[DFT-PBE] BaPbTi2O6 in #25, -3% biaxial strain in the (100) plane: calculated min. direct gap = 2.631 eV
[r2SCAN+rVV10] PtP2SnSe6 in #5, +1% uniaxial strain along [001]: calculated min. direct gap = 0.880 eV
[DFT-PBE] B3AlP4 in P-4m2: calculated min. direct gap = 0.643 eV
[HSE06@PBE] CdHgS2 in P3m1: calculated min. direct gap = 1.030 eV
[revPBE] SnSiO4 in #216: calculated min. direct gap = 2.742 eV
[PBEsol0] Na4SiGeO6 in #8, at 9 GPa: calculated min. direct gap = 6.463 eV
[HSE06@PBE] ZnSO4 in Pnma, +0.8% uniaxial strain along [010]: calculated min. direct gap = 6.241 eV
[PBEsol0] Si3Ge2Sn in P3m1, +3.6% biaxial strain in the (0001) plane: calculated min. direct gap = 0.819 eV
[DFT-PBEsol] Zn3SSe2 in #44: calculated min. direct gap = 1.432 eV
[PBE0] Cu3VSeS3 in #160: calculated min. direct gap = 3.150 eV
[revTPSS] Ba3ZnP2Te in P4/mmm: calculated min. direct gap = 0.688 eV
[PBE+D3] InAlP2 in P-4m2, -1.5% biaxial strain in the (001) plane: calculated min. direct gap = 1.837 eV; vs measured: Al0.5In0.5P (alloy, F-43m): smallest direct gap 2.61 eV (film, 6e+17 carriers per cm³, p-type cladding layer in laser structure, photoreflectance)
[DFT (r2SCAN)] RbCs4F3Br2 in #123: calculated min. direct gap = 4.831 eV
[HSE06@PBE] CaZrO2I2 in P4mm: calculated min. direct gap = 3.583 eV
[DFT-PBE] GeS, sheet, +1.6% uniaxial strain in its plane, at right angles to a shortest lattice vector: calculated min. direct gap = 1.552 eV
[HSE03] GaAlN2 in #123: calculated min. direct gap = 3.376 eV
[HSE06@PBE] Ba3SnS5 in I4/mcm: calculated min. direct gap = 2.695 eV
[GW (G0W0@PBE)] GaAl2B3N6 in #156: calculated min. direct gap = 5.281 eV
[HSE03] Sc4AlN5 in Immm: calculated min. direct gap = 1.655 eV
[AM05+U] SrCaTi2O6 in #123: calculated min. direct gap = 2.817 eV
[rSCAN] WSSe, 2D sheet, +1.5% biaxial strain in its plane: calculated min. direct gap = 1.611 eV
[PBE0] h-boron nitride: calculated min. direct gap = 5.602 eV; vs measured: BN (hexagonal (layered), P63/mmc): smallest direct gap 6.42 eV (film, 300 K, photocurrent excitation spectroscopy)
[DFT-PBE] CaHfTa2O8 in #3, -2.4% uniaxial strain along [001]: calculated min. direct gap = 4.101 eV
[HSE06@PBE] MgCd2S3 in #186, at 1.5 GPa: calculated min. direct gap = 2.636 eV
[PBE0@PBE] 3C-silicon carbide in #216: calculated min. direct gap = 6.409 eV; vs measured: smallest direct gap 6.0 eV (cubic, 300 K)
[DFT-PBEsol] cubic perovskite BiAlO3, on the lattice of BiFeO3: calculated min. direct gap = 1.877 eV
[GW (G0W0@PBE)] zinc-blende GaAs in F-43m, at 3 GPa: calculated min. direct gap = 1.350 eV; vs measured: GaAs (F-43m) at ambient pressure: band gap 1.43 eV (bulk)
[HSE06@PBE] Sn3Si2GeO12 in P1: calculated min. direct gap = 4.221 eV
[HSE06+D3(BJ)] CdSnCl6, 2D sheet: calculated min. direct gap = 4.335 eV
[DFT (r2SCAN)] Pb2SSe in #38: calculated min. direct gap = 1.294 eV; vs measured: PbS0.5Se0.5 (alloy, Fm-3m): band gap 0.33 eV (300 K)
[r2SCAN+rVV10] Sn3S5Se in #156, at 1.5 GPa: calculated min. direct gap = 1.627 eV
[PBE0] orthorhombic perovskite cadmium hafnate: calculated min. direct gap = 4.918 eV